First-principles data

Ni3FeSi8 in Cmmm by PET-OMat-S (machine-learned potential) -> polycrystalline shear modulus in the Voigt-Reuss-Hill approximation 41.51 GPa, Hill-averaged Young's modulus 113.8 GPa
TiBaTe2H2 in Pmm2, +0.75% equibiaxial strain in (100) by DFT-PBE -> V/N 21 Å^3/atom
4H-germanium in P6_3/mmc by DFT-PBE -> lattice parameter along the a axis 4.074 Å, c lattice constant 13.34 Å, D_calc 5.034 g cm⁻³, average nearest-neighbour interatomic distance 2.492 Å [experimental value: a = 3.99, c = 13.107 Å (4-layer polytype, powder X-ray diffraction refinement); Ge (diamond, Fd-3m): density = 5.35 g/cm³ (293 K)]
tetragonal lead titanate, +1.5% equibiaxial strain in (001) by DFT (LDA) -> elastic strain energy 3.681 meV per atom, mean biaxial stress (tension positive) 3.409 GPa
GeZr2O6 in C222 by DFT-PBEsol -> D_calc 2.914 g cm⁻³, average nearest-neighbour interatomic distance 1.836 Å, lattice parameter along the a axis 6.063 Å, unit-cell parameter b 10.10 Å, c lattice constant 6.532 Å, mean distance d_avg of the 4 nearest atoms from the Zr site 1.951 Å
thortveitite-type magnesium pyroarsenate in C2/m, +1% equibiaxial strain in (001) by SevenNet-0 (machine-learned potential) -> elastic strain energy 1.014 meV per atom, mean biaxial stress (tension positive) 1.302 GPa
PtCo3Si4 in R3 by DFT-r2SCAN -> D_calc 8.753 g cm⁻³, average nearest-neighbour interatomic distance 2.340 Å, lattice parameter along the a axis 6.351 Å, c lattice constant 7.890 Å, mean distance d_avg of the 13 nearest atoms from the Pt site 2.614 Å
Sr2HfTiO6 in Amm2 by DFT-PBE -> Debye temperature Θ_D from the average sound velocity 473.2 K
ScAlO3 in Cm by SevenNet-l3i5 (machine-learned potential) -> E_form -3.2 eV per atom
PdFe3 in P-3m1 by PET-OMat-S (machine-learned potential) -> lowest zone-center optical phonon frequency (negative if imaginary) 25.83 1/cm
hafnium titanate (HfTiO4) in Pmn2_1, [001]–[010] shear strain: +3.38% by DFT-PBE -> m_e* 1.13 m_0
Pb3Se2Te in Immm by DFT (LDA) -> hole effective mass m_h* harmonically averaged over directions 0.120 m_0
chalcopyrite silver gallium sulfide in I-42d by DFT-r2SCAN -> lattice parameter along the a axis 5.749 Å, c lattice constant 10.40 Å, D_calc 4.670 g cm⁻³, average nearest-neighbour interatomic distance 2.353 Å [experimental value: a = 5.755, c = 10.28 Å (chalcopyrite, 298 K), density = 4.58 g/cm³]
Bi2AlGa in P3m1 by PET-OMat-S (machine-learned potential) -> V/N 34 Å^3/atom
B2 YAu by PET-MAD-S 1.6 (machine-learned potential) -> V/N 23 Å^3/atom [experimental value: volume = 22.54 Å³/atom (diffraction)]
PbZnSSe in P3m1, +3% uniaxial strain along [0001] by rev-vdW-DF2 (remark: without LO-TO splitting) -> top zone-centre optical mode 266 1/cm
In2NSb in P-4m2 by DFT (LDA) (remark: doubtful) -> electronic density of states near the Fermi level (within about 0.2 eV) 0.378 states/eV per atom
lead telluride (PbTe) in P6_3/mmc, -3% equibiaxial strain in (0001) by CHGNet 0.3.0 (machine-learned potential) -> V/N 35 Å^3/atom [experimental value: unstrained PbTe (Fm-3m): volume = 29.18 Å³/atom (diffraction)]
Au2LiCsCl6 in I-4m2, 4.5 GPa by SevenNet-0 (machine-learned potential) -> V/N 26 Å^3/atom
Ni2MoSi6 in P-3m1, 5 GPa by RPBE+SOC -> electronic density of states near the Fermi level (within about 0.2 eV) 0.279 states/eV per atom
Ti3SnO8 in C2/m by DFT-r2SCAN -> D_calc 4.964 g cm⁻³, average nearest-neighbour interatomic distance 1.965 Å, lattice parameter along the a axis 9.276 Å, unit-cell parameter b 6.049 Å, c lattice constant 4.654 Å, β (conventional cell) 90.04 degrees
silica (SiO2) in P6_222 by WC -> V/N 14 Å^3/atom [experimental value: volume = 13.23 Å³/atom (diffraction)]
wurtzite indium nitride in P6_3mc, +2.4% uniaxial deformation along [0001], cell otherwise fixed by DFT-PBEsol -> elastic strain energy 5.659 meV per atom, stress along the uniaxial loading direction (positive for tension) 5.341 GPa
AlGa in R-3m by DFT-PBE -> electronic density of states near the Fermi level (within about 0.2 eV) 0.411 states/eV per atom, mean magnitude of the group velocity on the Fermi surface 13.95 10⁵ m/s